Computed values

ordered Ga₀.₇₅Al₀.₂₅P (Amm2, orthorhombic), +2% biaxial strain in (001), no Poisson relaxation; DFT-PBE; ⟨d_NN⟩: 2.414 Å; minimum first-shell distance around Al: 2.410 Å; maximum distance from Al to its first-shell neighbors: 2.411 Å
ordered In₀.₅Ga₀.₅N (P3m1, trigonal); DFT-PBEsol; CBM effective mass: 0.05 mₑ
PtCo₂NiSi₄ (Pm, monoclinic); DFT-PBE; theoretical band gap E_g: 0.00 eV
SrGe₂O₅ (P1̄, triclinic); LAK (remark: doubtful); hole eff. mass (directional harmonic avg.): 2.857 mₑ
SrCaHfAlO6 (F-43m), -1.5% biaxial strain in the (001) plane; DFT-PBE; volume per atom: 12.1 Å3/atom
RbCuMnS₂ (I4̄m2, tetragonal), (100)-plane biaxial strain: -0.5%; DFT-PBEsol; hole eff. mass (directional harmonic avg.): 1.132 mₑ; maximum local spin moment: 3.598 μB; elastic strain energy: 0.290 meV atom⁻¹; ⟨σ_∥⟩ (tension positive): -0.435 GPa
Ca₄Ni₆MoO₁₆ (Fmm2, orthorhombic); PBE+U; cell length a: 13.66 Å; b: 13.67 Å; c: 9.678 Å
YOCl (P4/nmm, tetragonal); CHGNet 0.3.0+D3(BJ) (machine-learned potential); volume per atom: 16.8 Å3/atom [experimental value: volume = 16.75 Å³/atom (diffraction)]
2H-SiC (P6₃mc, hexagonal), (101̄0)-plane biaxial strain: -1.2%; DFT-PBEsol; lowest ω_opt(Γ) (< 0 if imaginary): 250.9 cm-1
Ru₂PdNiSi₄ (Pm, monoclinic); SevenNet-0 (machine-learned potential) (remark: without LO-TO splitting); highest Γ-point phonon frequency: 360 cm-1
LiCu (Pm-3m); DFT-PBE; heat of formation: 0.01 eV/atom
rutile TiO₂; GW (G0W0 from PBE); theoretical direct band gap: 3.253 eV [experimental value: smallest direct gap = 3.2 eV (rutile)]
stannite-type Cu₂HgSiTe₄; PET-OMAD-S (machine-learned potential); heat of formation: -0.07 eV/atom
TlGaSeTe (P6̄m2, hexagonal); DFT (LDA) (remark: without LO-TO splitting); highest Γ-point phonon frequency: 284 cm-1
NaCd (Pmmn, orthorhombic), +2.4% [100] uniaxial strain, lateral dimensions fixed; MACE-MPA-0 (machine-learned potential) (remark: doubtful: it relaxed to a cell whose proportions differ from the given one's by over 8%); elastic strain energy: 0.877 meV atom⁻¹; uniaxial stress (+ tensile, − compressive): 0.437 GPa
HfC (P6₃mc, hexagonal), (0001)-plane biaxial strain: -0.5%; DFT-PBE (remark: doubtful); ε_s: 20.7
SrMnTiSe4 (Imma), -1.5% biaxial strain in the (001) plane; PET-OMat-S (machine-learned potential); volume per atom: 26.0 Å3/atom
Zn₂BiBr (P3m1, trigonal); PBE+D3(BJ); density ρ: 5.708 g/cm3; ⟨d_NN⟩: 2.681 Å; cell length a: 4.536 Å; c: 6.853 Å; average distance from the Bi site to its 4 nearest neighbors: 2.638 Å
InCuO (Cmme, orthorhombic); DFT (r2SCAN); heat of formation: -0.54 eV/atom
SnGeSi₂O₈ (Cmm2, orthorhombic), uniaxial [100] strain of -2%; DFT-PBE; maximum distance from Si to its first-shell neighbors: 1.909 Å; mean transverse strain ε_trans: 0.266 %
ZnGaAlO₄ (R3m, rhombohedral), +3.38% [112̄0]/[11̄00] shear strain; PET-OMat-S (machine-learned potential); elastic strain energy: 1.864 meV atom⁻¹; stress in shear: 1.624 GPa
CuAlSiSe4 (I-4); DFT (LDA); heat of formation: -0.51 eV/atom
Pb₃SnTi₂O₉ (Cmmm, orthorhombic); PW91; theoretical band gap E_g: 2.36 eV
Ge₃N₂P₂ (Pm, monoclinic); DFT-PBE; cell length a: 7.888 Å; b: 3.273 Å; c: 9.239 Å; density ρ: 4.437 g/cm3; ⟨d_NN⟩: 2.032 Å; cell angle beta (conventional cell): 105.0 deg